First-principles data

DFT (PBEsol) gives BaCdAs2O7 in P-1 an a-axis length of 5.822 angstrom, a b lattice parameter of 7.325 angstrom, a lattice constant c of 7.725 angstrom, a calculated density of 5.292 g/cc, a mean nearest-neighbour (NN) spacing of 1.841 angstrom and a shortest As–X distance (X in the first shell) of 1.688 angstrom. Experimentally, it has a = 5.811, b = 7.295, c = 7.72 Å (single crystal, single-crystal X-ray diffraction, on the paper's own axes).
DFT (PBE) gives α-cristobalite SiO2 in P41212 (-2% uniaxial strain along [110]) an a-axis length of 5.045 angstrom, a lattice constant c of 7.096 angstrom, a calculated density of 2.210 g/cc, a mean nearest-neighbour (NN) spacing of 1.625 angstrom, a shortest O–X distance (X in the first shell) of 1.625 angstrom and a longest O–neighbour distance in the first coordination sphere of 1.625 angstrom. When unstrained SiO2 (low cristobalite, P41212) is measured, the density is 2.3 g/cm³ (296 K). When unstrained SiO2 (α-cristobalite, P41212) is measured, a = 4.96, c = 6.94 Å.
DFT (PBE) predicts that ordered Cd0.5Zn0.5O in R3m (+2% [0001] uniaxial strain) has an a-axis length of 3.403 angstrom, a lattice constant c of 17.57 angstrom, a calculated density of 5.930 g/cc, a mean nearest-neighbour (NN) spacing of 2.056 angstrom, a shortest Zn–X distance (X in the first shell) of 1.976 angstrom and a longest Zn–neighbour distance in the first coordination sphere of 2.069 angstrom.
DFT (PBEsol) predicts that Ba2BiTaS6 (barium bismuth tantalum sulfide) in Fm-3m (P = 2 GPa) has an a-axis length of 10.04 angstrom, a calculated density of 5.616 g/cc, a mean nearest-neighbour (NN) spacing of 2.646 angstrom, a shortest S–X distance (X in the first shell) of 2.389 angstrom, a longest S–neighbour distance in the first coordination sphere of 2.634 angstrom and a volume strain εV of -2.686 %.
DFT (PBEsol) predicts that Ti3VO8 (titanium vanadium oxide) in Cmmm ((001) plane strained biaxially by +2.4%) has an a-axis length of 6.616 angstrom, a b lattice parameter of 6.649 angstrom, a lattice constant c of 5.745 angstrom, a calculated density of 4.239 g/cc, a mean nearest-neighbour (NN) spacing of 1.924 angstrom and a shortest V–X distance (X in the first shell) of 1.901 angstrom.
DFT (PBEsol) predicts that the Pt-Ag-Zn compound Pt2AgZn in Pmmm has an a-axis length of 2.823 angstrom, a b lattice parameter of 3.669 angstrom, a lattice constant c of 5.758 angstrom, a calculated density of 15.69 g/cc, a mean nearest-neighbour (NN) spacing of 2.705 angstrom and a shortest Pt–X distance (X in the first shell) of 2.684 angstrom.
DFT (PBE) gives the Ru-Fe-Pt compound RuFe5Pt2 in Cmmm an a-axis length of 7.425 angstrom, a b lattice parameter of 7.554 angstrom, a lattice constant c of 3.761 angstrom, a calculated density of 12.13 g/cc, a mean nearest-neighbour (NN) spacing of 2.630 angstrom and a shortest Pt–X distance (X in the first shell) of 2.633 angstrom.
rev-vdW-DF2 gives SnWSe4 (tin tungsten selenide) in P2/m an a-axis length of 5.803 angstrom, a b lattice parameter of 3.585 angstrom, a lattice constant c of 6.924 angstrom, a calculated density of 7.139 g/cc, a mean nearest-neighbour (NN) spacing of 2.581 angstrom and an interaxial angle β in the conventional cell of 93.09 deg.
DFT (PBE) gives MgCo3C2 (magnesium cobalt carbide) in P6_422 an a-axis length of 4.884 angstrom and a lattice constant c of 8.311 angstrom.
DFT-LDA predicts that NbWO4 (niobium tungsten oxide) in Cmmm ((100) plane strained biaxially by -1.6%) has an a-axis length of 6.978 angstrom, a b lattice parameter of 6.887 angstrom, a lattice constant c of 2.709 angstrom, a calculated density of 8.694 g/cc, a mean nearest-neighbour (NN) spacing of 1.960 angstrom and a shortest W–X distance (X in the first shell) of 1.949 angstrom.
DFT (PBEsol) gives ordered In0.5Ga0.25Al0.25N in Pm (+1% [001] uniaxial strain) an a-axis length of 5.463 angstrom, a b lattice parameter of 3.320 angstrom, a lattice constant c of 5.826 angstrom, a calculated density of 6.010 g/cc, a mean nearest-neighbour (NN) spacing of 1.967 angstrom and a shortest Ga–X distance (X in the first shell) of 1.922 angstrom.
DFT (PBEsol) gives Ga4Al2As5Sb in Pm an a-axis length of 7.035 angstrom, a b lattice parameter of 4.067 angstrom, a lattice constant c of 9.950 angstrom, a calculated density of 4.838 g/cc, a mean nearest-neighbour (NN) spacing of 2.464 angstrom and an interaxial angle β in the conventional cell of 90.08 deg.
DFT (PBE) predicts that Ti4H5 (titanium hydride) in P-42m ((001) plane strained biaxially by -1.5%) has an a-axis length of 4.177 angstrom, a lattice constant c of 4.635 angstrom, a calculated density of 4.035 g/cc, a mean nearest-neighbour (NN) spacing of 1.877 angstrom, a shortest Ti–X distance (X in the first shell) of 1.868 angstrom and a longest Ti–neighbour distance in the first coordination sphere of 1.914 angstrom.
DFT (PBEsol) gives PbGeSSe in Pmn2_1 an a-axis length of 4.024 angstrom, a b lattice parameter of 11.55 angstrom, a lattice constant c of 4.110 angstrom, a calculated density of 6.795 g/cc, a mean nearest-neighbour (NN) spacing of 2.687 angstrom and a shortest Pb–X distance (X in the first shell) of 2.832 angstrom.
DFT (PBE) gives the Fe-Rh-Ni compound Fe2RhNi in P4/mmm (-1.5% [001] uniaxial strain) an a-axis length of 3.037 angstrom, a lattice constant c of 10.84 angstrom, a calculated density of 9.081 g/cc, a mean nearest-neighbour (NN) spacing of 2.521 angstrom, a shortest Fe–X distance (X in the first shell) of 2.472 angstrom and a longest Fe–neighbour distance in the first coordination sphere of 2.604 angstrom.
DFT (PBEsol) gives ordered CsSn0.5Ge0.5I3 in P4/m an a-axis length of 8.381 angstrom, a lattice constant c of 6.103 angstrom, a calculated density of 4.720 g/cc, a mean nearest-neighbour (NN) spacing of 3.163 angstrom, a shortest Ge–X distance (X in the first shell) of 2.929 angstrom and a longest Ge–neighbour distance in the first coordination sphere of 3.051 angstrom.